Compound & Symmetry & Case & experiment & Functional & Remark & Result \\
\hline
4H-CSi & P6₃mc & [0001] axis strained by -2.4%, remaining dimensions unchanged & - & DFT (PBEsol) & - & energy relative to the unstrained cell 10.54 meV/atom; uniaxial stress, positive in tension -13.70 GPa \\
Pb2BiTaO6 & P4/mmm & - & - & MACE-MPA-0 (machine-learned potential) & - & volume 15.6 Å³ per atom \\
AlC₂Zr₃ & P6₃/mmc & using the Ti₃AlC₂ cell parameters & - & DFT (PBEsol) & - & density of states within about 0.4 eV of the Fermi level 0.432 states/eV per atom \\
O₁₀SbTa₃ & Pm & - & - & DFT (PBEsol) & doubtful: it includes the strain energy of another functional's geometry & formation energy -2.45 eV per atom \\
Nb2SSe2Te & P3m1 & - & - & DFT (PBEsol) & - & density of states within about 0.2 eV of the Fermi level 0.958 states/eV per atom \\
C₂SiW & Pm & [010] axis strained by +1.5%, remaining dimensions unchanged & - & DFT (PBE) & - & theoretical band gap 0.00 eV \\
O₉Pb₃Ru₂Sn & P4/mmm & +4.5% biaxial strain in (001), no Poisson relaxation & - & DFT (PBEsol) & - & density of states within about 0.4 eV of the Fermi level 0.397 states/eV per atom; spin polarisation near the Fermi level -2.94 %; largest spin moment on one atom 1.041 μB; energy relative to the unstrained cell 58.48 meV/atom; mean in-plane stress, positive in tension 14.58 GPa \\
HfZrSe4 & - & sheet & - & DFT (PBE) & - & lowest optical phonon at the zone centre (negative if imaginary) 51.06 cm⁻¹ \\
NbO₅Ta & Pmn2₁ & - & - & MACE-MPA-0 (machine-learned potential) & - & volume 14.4 Å³ per atom \\
WMoSSe3 & P3m1 & - & - & r2SCAN+rVV10 & - & theoretical smallest direct gap 1.370 eV \\
O₄TiV & Pmn2₁ & - & - & DFT (LDA) & - & largest spin moment on one atom 0.813 μB \\
HfTi2Ta3N6 & Pmm2 & -1.5% uniaxial strain along [001] & - & CHGNet 0.3.0 (machine-learned potential) & - & energy relative to the unstrained cell 0.696 meV/atom; uniaxial stress, positive in tension -1.378 GPa \\
MgCu2-type Al₂Ca & - & at a pressure of 0.5 GPa & Al2Ca (Fd-3m) at ambient pressure: volume 21.49 Å³/atom (diffraction) & vdW-DF-cx & - & volume 20.9 Å³ per atom \\
STeTi & - & two-dimensional structure & - & PBE+SOC & - & density of states within about 0.2 eV of the Fermi level 0.410 states/eV per atom \\
Ba₂FeMnO₆ & P4/mmm & - & - & hybrid DFT (HSE06) & - & theoretical band gap 0.00 eV \\
Bi₂Pb₂Se₅ & P3̄m1 & +2% biaxial strain in (0001), no Poisson relaxation & - & rev-vdW-DF2 & - & mean distance to the nearest neighbour 3.006 Å; shortest distance from Pb to its first shell of neighbours 3.085 Å; longest distance from Pb to its first shell of neighbours 3.097 Å \\
S & P3₂21 & - & S (Fddd): volume 26.15 Å³/atom (293 K, diffraction) & DFT (PBEsol) & doubtful & volume 24.1 Å³ per atom \\
S₅Sn₂Te₃W₂ & P3m1 & -0.5% (0001) biaxial strain & - & DFT (LDA) & - & density of states within about 0.4 eV of the Fermi level 0.244 states/eV per atom \\
Mg₅S₆Zn & C2/m & - & - & DFT (PBEsol) & - & mean electron effective mass 0.38 electron masses \\
HfPb & Pm3̄m & - & - & r2SCAN+rVV10 & without LO-TO splitting & highest zone-center phonon frequency 120 cm⁻¹ \\
Ge2SiN4 & Cc & +3.6% shear strain between [100] and [010] & - & DFT (PBE) & - & mean electron effective mass 0.28 electron masses \\
δ-WN & P-6m2 & at 4 GPa & - & DFT (PBE) & - & lowest optical phonon at the zone centre (negative if imaginary) 464.5 cm⁻¹ \\
C₃Ge₅ & P4̄3m & - & - & DFT (LDA) & - & lowest optical phonon at the zone centre (negative if imaginary) 150.3 cm⁻¹ \\
CuPt-ordered InP₀.₅As₀.₅ & - & -1% (0001) biaxial strain & - & DFT (PBE) & doubtful: the gap is so narrow that the bands may be crossed or inverted & theoretical band gap 0.14 eV \\
BC₂N & P222₁ & at a pressure of 2 GPa & BC2N (phase not stated) at ambient pressure: band gap 2.0 eV & GW (G₀W₀@PBE) & - & theoretical band gap 3.55 eV \\
B2 AlNi & - & under uniaxial strain of -2% in the [111] direction & - & EAM (force field) & - & lowest optical phonon at the zone centre (negative if imaginary) 269.1 cm⁻¹ \\
BaInSi₂Zr & Cmmm & - & - & DFT (PBE) & - & volume 24.8 Å³ per atom \\
BiFeO₆Sr₂ & P4/mmm & - & - & DFT (r2SCAN) & - & volume 13.6 Å³ per atom \\
alpha-quartz O₂Si & - & - & bulk modulus 36 GPa (quartz, 298 K) & DFT (PBE) & - & bulk modulus 31 GPa \\
GaN₂Y & P3m1 & - & - & SCAN & doubtful: it includes the strain energy of another functional's geometry & formation energy -0.97 eV per atom \\
NiRb₂Te₂ & Immm & sheared by +1.5% between the [100] and [010] axes & - & DFT (PBE) & - & energy relative to the unstrained cell 0.328 meV/atom; shear stress 0.201 GPa \\
TaPtTe4 & P2/m & - & - & PET-MAD-S 1.6 (machine-learned potential) & doubtful: it includes the strain energy of another functional's geometry & formation energy -0.31 eV per atom \\